Computed values

DFT-r2SCAN gives tetragonal Pt$_4$Rh in I4/m, no. 87 (at the lattice parameters of Co$_4$Rh) a computed band-gap energy of 0.00 eV.
DFT-HSE06 predicts that trigonal Cr$_2$SbTe$_6$ in P-31m, no. 162 has a computed band-gap energy of 0.00 eV.
DFT-HSE06 gives K2CdGe in Cmcm a computed band-gap energy of 0.41 eV.
vdW-DF-C09 gives V2MoSe2Te4 in P3m1 (on the lattice of Nb2MoSe2Te4) a computed band-gap energy of 0.00 eV.
WC gives Cd3HgS3Se in P4/mmm a computed band-gap energy of 0.00 eV.
DFT-r2SCAN predicts that SrZrSe3 in Pnma (-0.5% uniaxial strain along [001]) has a computed band-gap energy of 0.49 eV.
evGW@r2SCAN predicts that monoclinic ordered Hf$_{0.5}$Ti$_{0.5}$S$_{1.5}$Se$_{0.5}$ in Cm, no. 8 has a computed band-gap energy of 1.44 eV.
DFT-r2SCAN predicts that orthorhombic Ti$_2$NbRu$_3$ in Amm2, no. 38 has a computed band-gap energy of 0.00 eV.
GW (G0W0@HSE06) predicts that Cr3As2O8 in P-1 (on the lattice of Cu3As2O8) has a computed band-gap energy of 3.76 eV.
DFT-HSE06 predicts that Cs1 Ir1 S2 in R3m has a computed band-gap energy of 2.35 eV.
r2SCAN+D3(BJ) gives monoclinic C$_{20}$H$_8$O$_2$ in P2$_1$/c, no. 14 a computed band-gap energy of 1.86 eV.
M06-SX gives tetragonal Ca$_5$Ag$_4$Al in P4/mmm, no. 123 a computed band-gap energy of 0.00 eV.
DFT-HSE06 gives rhombohedral Si$_3$NbC$_2$N$_2$ in R3m, no. 160 a computed band-gap energy of 0.00 eV.
DFT-r2SCAN gives orthorhombic Ca$_3$SiO in Imma, no. 74 (uniaxial strain ∥ [010]: -1%) a computed band-gap energy of 0.24 eV. As measured, unstrained Ca3SiO (Imma) has a band gap of 0.87 eV (powder, diffuse reflectance).
DFT-r2SCAN predicts that cubic SrBaZrVO$_6$ in F-43m, no. 216 has a computed band-gap energy of 0.00 eV.
DFT-HSE06 gives cubic Ba$_2$PbTiO$_6$ in Fm-3m, no. 225 (biaxially strained by +3% in the (001) plane, cell otherwise fixed) a computed band-gap energy of 2.34 eV.